Mo2S3Se (P3m1); HSE; theoretical band gap: 1.26 eV; vs experiment: Mo2S3Se (alloy, P63/mmc): optical gap = 1.79 eV (1 layer, photoluminescence)
Zr$_2$VPd$_3$Si$_3$ (Amm2); RPBE (remark: doubtful: it includes the strain energy of another functional's geometry); formation energy: -0.76 eV/atom
Cd3Zn3STe5 (Cm), -1.5% biaxial strain in the (001) plane; LDA; theoretical band gap: 0.65 eV
alpha-PbO2-type titanium dioxide, biaxially strained by -1% in the (001) plane; GGA-PBEsol; longest distance from O to its first shell of neighbours: 2.061 Å; strain normal to the (001) plane: 0.899 %